How well do first-principles methods describe Sr2Mg(BO3)2 (C2/m)?

Band gap. Calculations give 4.61 eV with DFT-PBE, 5.50 eV with r²SCAN+D3(BJ)-ATM, 5.46 eV with r²SCAN+rVV10, 5.45 eV with DFT-r2SCAN, 6.74 eV with TASK, 6.52 eV with DFT-HSE06, 8.28 eV with GLLB-SC, 4.66 eV with PBEsol+D3(BJ), 6.67 eV with HSE06+D3, 6.48 eV with mBJ, 4.69 eV with DFT-PBEsol, 8.61 eV with DD-RSH-CAM with spin-orbit coupling, 7.88 eV with GW (G0W0 from r²SCAN) and 4.48 eV with WC. Measurements give 7.21 eV (optical gap, single crystal, UV cut-off edge in transmission).

Volume. Calculations give 11.2 Å³/atom with r²SCAN+D3(BJ)-ATM, 10.99 Å³/atom with HSE06+D3, 11.69 Å³/atom with DFT-PBE, 11.29 Å³/atom with PET-MAD-S 1.6 (machine-learned potential), 11.19 Å³/atom with DFT-PBEsol, 11.17 Å³/atom with r²SCAN+rVV10, 11.72 Å³/atom with SevenNet-l3i5 (machine-learned potential), 11.27 Å³/atom with WC, 11.7 Å³/atom with PET-OMat-S (machine-learned potential), 11.48 Å³/atom with MACE-MPA-0+D3(BJ) (machine-learned potential), 11.78 Å³/atom with MACE-MPA-0 (machine-learned potential) and 11.31 Å³/atom with DFT-r2SCAN. Experiment gives 11.35 Å³/atom (113 K, diffraction).